First-principles data

* orthorhombic Cs<sub>3</sub>Li<sub>2</sub>Cl<sub>5</sub> (space group Imm2), using the Cs<sub>3</sub>Li<sub>2</sub>Br<sub>5</sub> cell parameters: GGA-PBEsol (remark: without LO-TO splitting) maximum zone-center phonon frequency (no LO-TO splitting) 365 1/cm
* Pb3Hf2SnO9 (space group P3m1): GGA-PBEsol (remark: without LO-TO splitting) maximum zone-center phonon frequency (no LO-TO splitting) 793 1/cm
* orthorhombic Cd<sub>2</sub>ZnSeTe<sub>2</sub> (space group C222): PET-OMAD-S (machine-learned potential) (remark: without LO-TO splitting) maximum zone-center phonon frequency (no LO-TO splitting) 197 1/cm
* TaWMoAs3 (space group R3), on the lattice of TaWMoP3: GGA-PBEsol (remark: without LO-TO splitting) maximum zone-center phonon frequency (no LO-TO splitting) 347 1/cm
* Al5P2As3 (space group I-4m2), at 3 GPa: r2SCAN+D4 (remark: without LO-TO splitting) maximum zone-center phonon frequency (no LO-TO splitting) 471 1/cm
* Ga2AlAsSb2 (space group P3m1), on the lattice of Ga2AlPSb2: r²SCAN (remark: without LO-TO splitting) maximum zone-center phonon frequency (no LO-TO splitting) 346 1/cm
* orthorhombic N (space group C222<sub>1</sub>), at 3 GPa: rVV10 (remark: without LO-TO splitting) maximum zone-center phonon frequency (no LO-TO splitting) 2324 1/cm [experiment: N2 (Pa-3) at ambient pressure: highest zone-centre phonon = 2328 cm⁻¹ (Raman)]
* Sc2As (space group P4/nmm): GGA-PBEsol (remark: without LO-TO splitting) maximum zone-center phonon frequency (no LO-TO splitting) 299 1/cm
* GaAl4P5 (space group I-4m2): MACE-MPA-0 (machine-learned potential) (remark: without LO-TO splitting) maximum zone-center phonon frequency (no LO-TO splitting) 456 1/cm
* tetragonal AgInSn<sub>2</sub> (space group P4/mmm), applied [100]–[001] shear of +4.5%: HISS (remark: without LO-TO splitting) maximum zone-center phonon frequency (no LO-TO splitting) 107 1/cm
* tetragonal Sc<sub>7</sub>InN<sub>8</sub> (space group I4/mmm): GGA-PBEsol (remark: without LO-TO splitting) maximum zone-center phonon frequency (no LO-TO splitting) 619 1/cm
* orthorhombic IrPt (space group Pmma): r²SCAN (remark: without LO-TO splitting) maximum zone-center phonon frequency (no LO-TO splitting) 186 1/cm
* cubic CaHfIrAl (space group F-43m): r²SCAN (remark: without LO-TO splitting) maximum zone-center phonon frequency (no LO-TO splitting) 314 1/cm
* cubic Cs<sub>2</sub>KMoBr<sub>6</sub> (space group Fm-3m), using the Cs<sub>2</sub>KMoCl<sub>6</sub> cell parameters: MACE-MPA-0 (machine-learned potential) (remark: without LO-TO splitting) maximum zone-center phonon frequency (no LO-TO splitting) 260 1/cm
* tetragonal ScAg<sub>2</sub>Sb (space group P4/mmm): GGA-PBEsol (remark: without LO-TO splitting) maximum zone-center phonon frequency (no LO-TO splitting) 245 1/cm
* tetragonal BaHgAsH (space group P4/nmm): DFT-LDA (remark: without LO-TO splitting) maximum zone-center phonon frequency (no LO-TO splitting) 829 1/cm
* tetragonal LiCa<sub>2</sub>AsO (space group P4/mmm): GGA-PBEsol (remark: without LO-TO splitting) maximum zone-center phonon frequency (no LO-TO splitting) 430 1/cm
* AuCd-type NbPt: SevenNet-0 (machine-learned potential) (remark: without LO-TO splitting) maximum zone-center phonon frequency (no LO-TO splitting) 185 1/cm
* tetragonal Ti<sub>5</sub>NbRh<sub>2</sub> (space group P-4m2): GGA-PBEsol (remark: without LO-TO splitting) maximum zone-center phonon frequency (no LO-TO splitting) 316 1/cm
* stannite SnHgCu₂Te₄: r²SCAN (remark: without LO-TO splitting) maximum zone-center phonon frequency (no LO-TO splitting) 186 1/cm
* TiNb2 (space group Cmcm): PET-MAD-S 1.6 (machine-learned potential) (remark: without LO-TO splitting) maximum zone-center phonon frequency (no LO-TO splitting) 214 1/cm
* orthorhombic LaInS<sub>2</sub> (space group Amm2): GGA-PBEsol (remark: without LO-TO splitting) maximum zone-center phonon frequency (no LO-TO splitting) 282 1/cm
* rhombohedral Ti<sub>2</sub>NbV<sub>3</sub>N<sub>6</sub> (space group R3): PET-OMat-S (machine-learned potential) (remark: without LO-TO splitting) maximum zone-center phonon frequency (no LO-TO splitting) 602 1/cm
* monoclinic Na<sub>2</sub>ScSbTe<sub>4</sub> (space group P2/m): PET-OMat-S (machine-learned potential) (remark: without LO-TO splitting) maximum zone-center phonon frequency (no LO-TO splitting) 210 1/cm
* tetragonal Fr<sub>2</sub>MoOI<sub>5</sub> (space group I4mm): GGA-PBEsol (remark: not the ground state; without LO-TO splitting) maximum zone-center phonon frequency (no LO-TO splitting) 961 1/cm
* trigonal SrBaCu<sub>2</sub>As<sub>2</sub> (space group P-3m1): HSE12 (remark: without LO-TO splitting) maximum zone-center phonon frequency (no LO-TO splitting) 184 1/cm
* trigonal RbScS<sub>2</sub>O<sub>8</sub> (space group P-3m1): DFT-LDA (remark: without LO-TO splitting) maximum zone-center phonon frequency (no LO-TO splitting) 1300 1/cm
* orthorhombic CdSiO<sub>3</sub> (space group Ibam): GGA-PBEsol (remark: without LO-TO splitting) maximum zone-center phonon frequency (no LO-TO splitting) 971 1/cm
* Ti3Pt (space group Pm-3n), at 1.5 GPa: SevenNet-0 (machine-learned potential) (remark: without LO-TO splitting) maximum zone-center phonon frequency (no LO-TO splitting) 217 1/cm
* HfNbCr4 (space group F-43m), -1.5% biaxial strain in the (110) plane: MACE-MPA-0 (machine-learned potential) (remark: without LO-TO splitting) maximum zone-center phonon frequency (no LO-TO splitting) 311 1/cm
* tetragonal MgZnSn<sub>2</sub>As<sub>4</sub> (space group I-4), +2% biaxial strain parallel to (100), zero out-of-plane strain: r²SCAN (remark: without LO-TO splitting) maximum zone-center phonon frequency (no LO-TO splitting) 287 1/cm
* tetragonal Be<sub>2</sub>ZnCdSe<sub>4</sub> (space group I-4): HISS (remark: without LO-TO splitting) maximum zone-center phonon frequency (no LO-TO splitting) 517 1/cm